Computed values

Task: estimate the DFT (PBE) result for ZrN (P63/mmc).
Answer: mean atomic volume 12.1 Å3/atom
Experiment gives ZrN (Fm-3m) a volume of 11.99 Å³/atom (diffraction).

Task: estimate the DFT (PBEsol) result for chalcopyrite MgSiAs$_2$.
Answer: theoretical E$_g$ 1.06 eV
In the lab, it shows a band gap of 1.83 eV.

Task: estimate the DFT (PBE) result for LaMn4Sn2 (I4/mcm).
Answer: total magnetic moment per atom 0.97 Bohr magnetons per atom

Q: What does PET-OMat-S+D3(BJ) (machine-learned potential) give for LaKNBr (R3m)?
A: The stiffness matrix element C44 is 18.39 GPa, the Poisson's ratio (Hill) is 0.300, the longitudinal wave velocity of the polycrystalline aggregate is 4.009 km s⁻¹, the transverse elastic wave velocity in the polycrystal is 2.144 km s⁻¹ and the Debye temperature from elastic constants is 244.1 K.

Task: estimate the mBJ result for ordered Sc$_{0.75}$Al$_{0.25}$N (Pm).
Answer: theoretical E$_g$^dir 2.541 eV

Task: estimate the DFT (PBE) result for Al$_2$GaYN$_4$ (P3m1).
Answer: theoretical E$_g$ 1.84 eV

Q: What does DFT (PBE) give for Zr$_2$LaCsO$_6$ (Amm2)?
A: The formation energy from the elements is -3.12 eV per atom.

Q: What does DFT (r2SCAN) give for CuAl (P4/mmm)?
A: The density of states within about 0.2 eV of the Fermi energy is 0.291 states/eV per atom and the ⟨v$_F$⟩ is 9.143 10⁵ m/s.

Task: estimate the DFT (PBE) result for CoPt2NiAl4 (Amm2) (+4.5% biaxial strain in the (001) plane).
Answer: density of states within about 0.2 eV of the Fermi energy 0.577 states/eV per atom

Task: estimate the SCAN result for wurtzite AlSb.
Answer: G$_H$ 31.88 GPa, Hill-averaged Young's modulus 80.43 GPa, stiffness matrix element C11 103.2 GPa, stiffness matrix element C12 37.59 GPa and stiffness matrix element C13 26.26 GPa
When AlSb (F-43m) is measured, the shear modulus is 31.9 GPa. When AlSb (zincblende, F-43m) is measured, the Young's modulus is 79.4 GPa (isotropic polycrystal average).

Q: What does DFT (PBEsol) give for InCo$_2$Sb (P2$_1$) (uniaxially strained by +1.5% along [001])?
A: The theoretical E$_g$ is 0.00 eV.

Q: What does LAK give for MnNi (P$\bar{6}$m2) (remark: doubtful)?
A: The density of states within about 0.2 eV of the Fermi energy is 1.425 states/eV per atom and the ⟨v$_F$⟩ is 2.737 10⁵ m/s.

Q: What does DFT (PBEsol) give for trigonal kalsilite (AlKSiO$_4$) (-3% (0001) biaxial strain) (remark: without LO-TO splitting)?
A: The ω$_{max}$(Γ) is 1094 cm⁻¹.

Q: What does PET-OMat-S (machine-learned potential) give for AgZr$_2$C (P6$_3$/mmc) (+0.5% (0001) biaxial strain)?
A: The mean atomic volume is 17.5 Å3/atom.

Q: What does optB86b-vdW give for Pt2Al3 (P-3m1) (-2.4% biaxial strain in the (0001) plane)?
A: The density of states within about 0.2 eV of the Fermi energy is 0.171 states/eV per atom, the total energy per atom referenced to zero strain is 16.09 meV/atom and the average in-plane normal stress (+ tensile, − compressive) is -6.974 GPa.

Task: estimate the DFT (PBEsol) result for ordered Ga$_{0.5}$Al$_{0.5}$N (P3m1) (+2.4% (0001) biaxial strain).
Answer: out-of-plane strain ε$_⊥$ for the (0001) orientation -1.281 %

Q: What does PBE0@PBE give for Bi3AlO6 (R3) (+3% biaxial strain in the (0001) plane, other dimensions held)?
A: The theoretical E$_g$^dir is 4.273 eV.

Task: estimate the DFT (r2SCAN) result for VMoTa$_3$C$_5$ (R3m) (remark: doubtful: it includes the strain energy of another functional's geometry).
Answer: formation energy from the elements -0.51 eV per atom

Task: estimate the DFT (PBEsol) result for RuTiW$_2$O$_8$ (Cm).
Answer: mean atomic volume 11.2 Å3/atom

Q: What does DFT (r2SCAN) give for Na$_3$SbSeS$_3$ (R3m)?
A: The conduction-band effective mass is 0.83 mₑ.

Q: What does DFT (r2SCAN) give for In2GaAlSb4 (Pmm2) (+3% uniaxial strain along [010])?
A: The total energy per atom referenced to zero strain is 6.081 meV/atom and the uniaxial stress (tension positive) is 1.994 GPa.

Task: estimate the DFT (LDA) result for Bi$_2$Se (P$\bar{3}$m1) (remark: doubtful).
Answer: density of states within about 0.4 eV of the Fermi energy 0.444 states/eV per atom

Q: What does DFT (PBE) give for Hf$_2$Ti$_3$C$_2$N$_3$ (R3m) (-2.4% (0001) biaxial strain)?
A: The density of states within about 0.2 eV of the Fermi energy is 0.276 states/eV per atom, the total energy per atom referenced to zero strain is 22.68 meV/atom and the average in-plane normal stress (+ tensile, − compressive) is -14.27 GPa.

Q: What does MACE-MPA-0 (machine-learned potential) give for Sc5InN6 (P2/m) (+2% uniaxial strain along [010], other dimensions held) (remark: without LO-TO splitting)?
A: The ω$_{max}$(Γ) is 611 cm⁻¹.

Task: estimate the DFT (PBEsol) result for a two-dimensional (2D) nanosheet of AlN.
Answer: lowest Γ-point phonon frequency excluding acoustic modes (imaginary reported as negative) 414.5 cm⁻¹

Task: estimate the SevenNet-0+D3(BJ) (machine-learned potential) result for Y$_2$ScLaO$_6$ (R3).
Answer: stiffness matrix element C44 53.47 GPa, Poisson's ratio (Hill) 0.334, longitudinal wave velocity of the polycrystalline aggregate 6.321 km s⁻¹, transverse elastic wave velocity in the polycrystal 3.157 km s⁻¹ and Debye temperature from elastic constants 431.7 K

Q: What does DFT (PBE) give for face-centered cubic Ta?
A: The mean atomic volume is 18.8 Å3/atom.
Experimentally, Ta (P-421m) has a volume of 18.41 Å³/atom (diffraction).

Q: What does rev-vdW-DF2 give for Sn$_4$C$_3$Ge (P3m1) (+2% [1$\bar{1}$00] uniaxial strain, lateral dimensions fixed)?
A: The average distance from each atom to its closest neighbor is 2.271 Å, the d$_{min}$(C–first shell) is 2.218 Å and the longest C–X distance (X = first-shell neighbor) is 2.276 Å.

Task: estimate the DFT (r2SCAN) result for LaLuIn2O6 (R32).
Answer: mean atomic volume 13.5 Å3/atom

Task: estimate the SCAN result for ordered W$_{0.5}$Mo$_{0.5}$O$_3$ (Cmm2) (Cmm2 configuration 2 as starting geometry) (remark: doubtful: a label or description may not fit the structure that was computed).
Answer: relative energy E$_{rel}$ with Cmm2 (form 1) taken as zero 0.030 meV/atom

Q: What does LAK give for TiCoCuAl (Pmmm) (on the lattice of TiCoPtAl)?
A: The density of states within about 0.2 eV of the Fermi energy is 0.691 states/eV per atom, the ⟨v$_F$⟩ is 3.291 10⁵ m/s, the spin polarisation near the Fermi level is 7.09 % and the maximum local spin moment is 1.742 Bohr magnetons.

Task: estimate the PBE+D3(BJ) result for α-ZrNBr ((001)-plane biaxial strain: +1.6%, cell clamped out of plane) (remark: doubtful).
Answer: hole effective mass (harmonic mean over directions) 0.643 mₑ